RbMg<sub>4</sub>Bi<sub>3</sub> [P4/mmm], Ba substituting for Rb, site fraction 1/4; HSE06; calculated maximum gap around the Fermi energy 0.693 eV; calculated energy gap between occupied and unoccupied states 0.000 eV
Mg<sub>2</sub>Cd<sub>4</sub>Se<sub>5</sub>Te [P3m1]; r2SCAN; calculated maximum gap around the Fermi energy 0.781 eV; calculated energy gap between occupied and unoccupied states 0.781 eV
Ga<sub>2</sub>AlBN<sub>4</sub> [P-42m], In substituting for B, site fraction 1/4; HISS+SOC; calculated maximum gap around the Fermi energy 4.742 eV; calculated energy gap between occupied and unoccupied states 4.742 eV
CaAg<sub>2</sub>S<sub>2</sub> [P-3m1]; PBEsol0; calculated maximum gap around the Fermi energy 2.475 eV; calculated energy gap between occupied and unoccupied states 2.475 eV
InGa<sub>2</sub>AlAs<sub>4</sub> [Pmm2], Pb substituting for In, site fraction 1/4; HSE06; calculated maximum gap around the Fermi energy 0.566 eV; calculated energy gap between occupied and unoccupied states 0.000 eV
Tl<sub>2</sub>HgSe<sub>2</sub> [P2<sub>1</sub>/c], neutral Se-on-Hg antisite defect, 30 atoms/cell; LDA; calculated maximum gap around the Fermi energy 0.330 eV; calculated energy gap between occupied and unoccupied states 0.000 eV
Y3O4Br [Cmcm], S substituting for Br, 1 in 4; HSE06; calculated maximum gap around the Fermi energy 3.630 eV; calculated energy gap between occupied and unoccupied states 1.858 eV; cell spin magnetic moment 1 μ_B; max. atomic spin moment m<sub>s</sub> 0.810 μ_B
Cd<sub>4</sub>Zn<sub>3</sub>S<sub>4</sub>Se<sub>3</sub> [R3m]; r2SCAN; calculated maximum gap around the Fermi energy 1.216 eV; calculated energy gap between occupied and unoccupied states 1.216 eV
InAl<sub>3</sub>P<sub>3</sub>As [Cm], neutral As monovacancy, 48 atoms/cell; HSE06; calculated maximum gap around the Fermi energy 0.877 eV; calculated energy gap between occupied and unoccupied states 0.673 eV; cell spin magnetic moment 1 μ_B; max. atomic spin moment m<sub>s</sub> 0.087 μ_B
Mg2HgZn3S6 [Cm], neutral Zn vacancy (site 3 of 3), 36-atom cell; DD-r2SCANH; calculated maximum gap around the Fermi energy 2.785 eV; calculated energy gap between occupied and unoccupied states 2.785 eV
In<sub>7</sub>GaTe<sub>3</sub>Se<sub>5</sub> [P3m1]; HSE06+D3(BJ); calculated maximum gap around the Fermi energy 0.676 eV; calculated energy gap between occupied and unoccupied states 0.676 eV
ordered Hg<sub>0.75</sub>Zn<sub>0.25</sub>Te [Amm2]; HSE06; calculated maximum gap around the Fermi energy 0.414 eV; calculated energy gap between occupied and unoccupied states 0.414 eV
monoclinic aluminum niobate; rev-vdW-DF2; calculated maximum gap around the Fermi energy 3.591 eV; calculated energy gap between occupied and unoccupied states 3.591 eV
spinel zinc gallate, Rh substituting for Zn, doped with 12.5% rhodium; HSE06; calculated maximum gap around the Fermi energy 3.039 eV; calculated energy gap between occupied and unoccupied states 3.039 eV; cell spin magnetic moment 3 μ_B; max. atomic spin moment m<sub>s</sub> 2.082 μ_B
Mg3Cd2Zn3O8 [Pm]; HISS; calculated maximum gap around the Fermi energy 3.041 eV; calculated energy gap between occupied and unoccupied states 3.041 eV
GaPOS<sub>3</sub> [P1], Cl substituting for O, doped with 16.7% chlorine; HSE06; calculated maximum gap around the Fermi energy 1.541 eV; calculated energy gap between occupied and unoccupied states 1.541 eV; cell spin magnetic moment 1 μ_B; max. atomic spin moment m<sub>s</sub> 0.261 μ_B
WMoSSe<sub>3</sub> [R3m], Cl substituting for S, site fraction 1/4; HSE06+D3(BJ); calculated maximum gap around the Fermi energy 0.733 eV; calculated energy gap between occupied and unoccupied states 0.000 eV
titanite-type CaGe<sub>2</sub>O<sub>5</sub> [C2/c]; r2SCAN+rVV10; calculated maximum gap around the Fermi energy 3.410 eV; calculated energy gap between occupied and unoccupied states 3.410 eV
CdZnIn<sub>4</sub>O<sub>8</sub> [R3m], neutral In monovacancy (6-fold site), 28 atoms/cell; DSH (remark: doubtful); calculated maximum gap around the Fermi energy 2.141 eV
Mg<sub>4</sub>NiO<sub>5</sub> [C2/m], Ga substituting for Ni, site fraction 1/5; PBEsol+SOC; calculated maximum gap around the Fermi energy 0.998 eV; calculated energy gap between occupied and unoccupied states 0.000 eV
magnesium aluminate spinel [Fd-3m], Cu substituting for Mg, doped with 12.5% copper; r2SCAN (remark: doubtful: the run may have ended in a false, metastable or unconverged electronic or spin state); calculated maximum gap around the Fermi energy 4.477 eV; calculated energy gap between occupied and unoccupied states 0.000 eV
MgZn5S5Se [Pm], neutral S vacancy (site 3 of 5), 24-atom cell; r2SCAN+D4; calculated maximum gap around the Fermi energy 1.982 eV; calculated energy gap between occupied and unoccupied states 1.982 eV
Cr3AgO8 [P-1], neutral Cr vacancy (6-fold site), 36-atom cell; HSE12; calculated maximum gap around the Fermi energy 1.448 eV; calculated energy gap between occupied and unoccupied states 1.330 eV; cell spin magnetic moment 3 μ_B; max. atomic spin moment m<sub>s</sub> 2.468 μ_B
α-silver gallium oxide [R-3m], W substituting for Ga, site fraction 1/7; HSE06 (remark: doubtful: the moment doesn't fit the electron count, so bands are partly filled on this k-mesh); calculated maximum gap around the Fermi energy 1.872 eV; calculated energy gap between occupied and unoccupied states 0.000 eV; cell spin magnetic moment 2.748 μ_B; max. atomic spin moment m<sub>s</sub> 1.966 μ_B; vs experiment: undoped AgGaO2 (R-3m): optical gap 2.38 eV (optical onset)